Calculated properties

A (1 0 2)-oriented surface of Y2BiO2 [Amm2] was studied in r²SCAN, where its surface energy equals 0.7 J/m2. Within GGA-PBEsol, V3Re4N6 [P-6m2] is found to have a bulk modulus of 387 GPa. Ag2CuPO4 [P1] was studied in r²SCAN, where its depth of the self-trapped hole's level equals 1.29 eV and its hole self-trapping energy equals 0.60 eV. Within r²SCAN, Na2TaW5N8 [P-6m2] is found to have a net magnetic moment of 0.0 μB/atom. Within r²SCAN, NbCrC [P4/nmm] is found to have a calculated band gap of 0.0 eV. Within r²SCAN, Na2HgSiS4 [I-4] is found to have a density of 3.44 g/cm³, an energy above competing phases of 27 meV/atom and a cohesive energy of 3.32 eV/atom. Within r²SCAN, V2Mo2O11 [P21/m] is found to have a net magnetic moment of 0.0 μB/atom. Within HSE, Ga7RhO11F2 [C2/m] is found to have a calculated least direct gap of 3.26 eV and a calculated band gap with spin-orbit coupling of 3.16 eV. ScInZr2N2 [P63/mmc] was studied in r²SCAN, where its calculated band gap equals 0.0 eV. Within r²SCAN, from the Fermi surface, AuBe5-type ZrNi5 [F-43m] is found to have a mean plasma frequency of 2.67 eV. A (0 0 1)-oriented surface of Cs8PdI6 [P4/mmm] was studied in r²SCAN+rVV10, where its surface energy equals 0.3 J/m2. Within PBEsol, at the ground state's structure, LaSCl [P4/nmm] is found to have an estimated depth of Ce³⁺'s 5d level below the conduction band of 0.43 eV. Within r²SCAN, a dilute Cu solute in TaW2 [P-3m1] is found to have a heat of solution of Cu of 1.54 eV, a heat of solution of Cu at saturation of 1.54 eV, a change of volume by one atom of Cu of -3.8 Å³ and an excess of the heat at saturation over that from the element of 0.00 eV. Within HSE, BiGe7O15F [P1] (no spin) is found to have a formation energy of -1.6 eV/atom. The (131) surface of Zr3Ru2OsB3 [Amm2] was studied in r²SCAN, where its surface energy equals 2.7 J/m2. AuCd-type MoIr was studied in r²SCAN, where its volume equals 15 Å³/atom. In the lab, it shows a volume of 14.64 Å³/atom (diffraction). Within r²SCAN, MnScN [P4/nmm] is found to have a density of 5.07 g/cm³, an energy above competing phases of 43 meV/atom, a cohesive energy of 5.42 eV/atom and a states at Fermi level of 0.25 per eV per atom. Within r²SCAN, Sc4CoSb4 [P-43m] is found to have a bulk modulus of 77 GPa. Within r²SCAN, Pd15CuBeBi7 [P1] is found to have a bulk modulus of 113 GPa. Ti3Ni12Al [Im-3m] was studied in r²SCAN, where its formation energy equals -0.5 eV/atom. A (0 0 1)-oriented surface of Zr24RuW7N48 [Cm] was studied in r²SCAN, where its surface energy equals 1.9 J/m2. Ca3GeSe3S [R3m] was studied in r²SCAN+rVV10, where its volume equals 25 Å³/atom. Within HSEsol, KBiO2 [C2/c] is found to have a calculated band gap of 2.7 eV. Within HSE, Mg2Au3NbO6 [C2/m] is found to have a formation energy of -1.7 eV/atom.